DFT results

Q: What does HSE06 give for the (100) surface of FeCo2Pt [I-4m2, tetragonal] (film 5.4 angstroms in thickness)?
A: The calculated VBM–CBM gap is 0.00 eV.

Q: What does PBEsol give for GaBiO4 [Cmmm, orthorhombic]?
A: The cell volume per atom is 11.9 A^3/atom.

Task: estimate the SCAN+rVV10 result for Pd replacing Ni (Pd_Ni) in BaNi2Cu3 [Cmcm, orthorhombic] (on 1 of 8 sublattice sites) (remark: doubtful: it includes the strain energy of another functional's geometry).
Answer: substitution energy -0.59 eV

Q: What does HSE06 give for the (11-20) surface of UV2O6 [P-31m, trigonal] (film 7.4 angstroms in thickness) (remark: doubtful: it includes the strain energy of another functional's geometry)?
A: The surface energy γ is 0.80 J m⁻².

Q: What does PBEsol give for the (100) surface of Rh2CoSe6 [C2/m, monoclinic] (film 9.1 angstroms in thickness)?
A: The work function is 4.97 eV.

Q: What does r2SCAN give for Ge substituting for Sb in GaAl3N2Sb2 [Cmm2] (1 in 8)?
A: The substitution energy is 0.26 eV.

Q: What does HSE06 give for La2TiRh4Si3 [C222, orthorhombic]?
A: The mean density of states in a window of roughly ±0.4 eV centred on EF is 0.470 states/eV per atom.

Q: What does HSE06 give for the (11-20) surface of CaHg2 [P6/mmm, hexagonal] (film 4.9 angstroms in thickness)?
A: The calculated VBM–CBM gap is 0.00 eV.

Q: What does DD-r²SCANH+SOC give for Sn substituting for Zn in Zn2PN3 [Cmc21] (1 in 12)?
A: The calculated largest Eg near the Fermi energy is 2.823 eV and the calculated energy separation between the highest filled and lowest empty states is 2.823 eV.
Experiment gives undoped Zn2PN3 (Cmc21) a band gap of 3.7 eV (powder, diffuse reflectance).

Task: estimate the r2SCAN result for Ti5Si3 [P63/mcm].
Answer: mean density of states in a window of roughly ±0.4 eV centred on EF 0.643 states/eV per atom

Q: What does MACE-MPA-0+D3(BJ) (machine-learned potential) give for PbZnTe2 [R3m, rhombohedral]?
A: The C44 is 5.96 GPa and the isotropic Poisson ratio (VRH) is 0.335.

Task: estimate the PBEsol result for a neutral P vacancy (V_P) in La2PTe [R-3m, rhombohedral] (28-site supercell, all Δμ = 0 relative to the elemental phases).
Answer: defect formation energy 4.01 eV

Task: estimate the N12 result for the (001) surface of LaRuIn4 [Pmma, orthorhombic] (film 22.2 angstroms in thickness) (remark: doubtful: it includes the strain energy of another functional's geometry).
Answer: surface energy γ 1.02 J m⁻²

Task: estimate the PET-MAD-S 1.6 (machine-learned potential) result for RhIn2 [Fm-3m, cubic] (remark: without LO-TO splitting).
Answer: highest Γ-point phonon frequency 160 cm-1

Task: estimate the r²SCAN+SOC result for Te replacing Se (Te_Se) in PtBi2Se [R-3m, rhombohedral] (on 1 of 7 sublattice sites).
Answer: mean density of states in a window of roughly ±0.4 eV centred on EF 0.498 states/eV per atom

Task: estimate the r2SCAN result for the (110) surface of Ti3MoGa2 [P4/mmm, tetragonal] (film 11.3 angstroms in thickness).
Answer: surface energy γ 1.98 J m⁻²

Task: estimate the SG4 result for Au replacing Pt (Au_Pt) in L1₁-ordered PtCu (on 1 of 16 sublattice sites).
Answer: mean density of states in a window of roughly ±0.4 eV centred on EF 0.499 states/eV per atom

Q: What does rVV10 give for SrPdAuAsSb [P4/nmm, tetragonal]?
A: The mean density of states in a window of roughly ±0.4 eV centred on EF is 0.414 states/eV per atom.

Q: What does PET-OMat-S+D3(BJ) (machine-learned potential) give for an atomically thin sheet of CdI2 [R-3m, rhombohedral] (layer count 4)?
A: The cleaving energy is 0.22 J m⁻².

Q: What does HSE06 give for the (001) surface of Sn2GeSi [P21/m] (7.0 Å film, hydrogen-capped)?
A: The electron affinity (EA) is 3.63 eV.

Task: estimate the rVV10 result for a (11-20) film of Y3C2 (about 7 Å thick).
Answer: mean density of states in a window of roughly ±0.2 eV centred on EF 0.481 states/eV per atom

Task: estimate the HSE06 result for a neutral Mo-on-Se antisite (next to 4 Mo) in YMo6Se8 [R-3] (30-atom cell).
Answer: mean density of states in a window of roughly ±0.4 eV centred on EF 0.023 states/eV per atom

Q: What does TASK give for KGdPdO3 [C2/m, monoclinic]?
A: The magnetic moment per atom is 1.17 μB per atom.

Task: estimate the r2SCAN result for the (100) surface of MgZnTe2 [Pna2_1, orthorhombic] (film 11.4 angstroms in thickness).
Answer: ionisation energy 5.77 eV

Task: estimate the r2SCAN result for Ni3S4 [I4_1/amd, tetragonal].
Answer: a-axis lattice constant 6.638 angstrom and c lattice constant 9.385 angstrom

Q: What does HSEsol give for the (010) surface of Cd2HgS2Se [Imm2, orthorhombic] (film 8.4 angstroms in thickness)?
A: The electron affinity (EA) is 4.33 eV.

Task: estimate the PBEsol+DMFT result for the (110) surface of Zr2Co2Sn [Cmmm] (3.7 Å film).
Answer: largest paramagnetic-state d-shell local moment at long times 0.186 Bohr magnetons, highest instantaneous on-site magnetic moment of the d electrons 1.450 Bohr magnetons and quasiparticle mass enhancement factor m*/mb 1.243

Q: What does SG4 give for the (10-11) surface of PdAu2 [R-3m, rhombohedral] (film 6.1 angstroms in thickness)?
A: The work function is 4.99 eV.

Q: What does HSE06 give for a neutral N vacancy (next to 4 Mo and 2 Nb) in NbMoN2 [Pmma] (32-atom cell)?
A: The mean density of states in a window of roughly ±0.4 eV centred on EF is 0.339 states/eV per atom.

Q: What does PBEsol give for a neutral Sc vacancy (6-fold site) in Sc3Ni4Ge4 [Immm] (33-atom cell) (remark: doubtful: the average over energy may be far from the value at the Fermi level itself, and can even change the other way)?
A: The mean density of states in a window of roughly ±0.4 eV centred on EF is 0.551 states/eV per atom.

Q: What does PBEsol give for MgAgBi [P4/nmm, tetragonal] (remark: without LO-TO splitting)?
A: The highest Γ-point phonon frequency is 186 cm-1.

Task: estimate the PBEsol result for the (100) surface of PtCu3 [I4/mmm, tetragonal] (film 3.7 angstroms in thickness).
Answer: surface energy γ 2.02 J m⁻²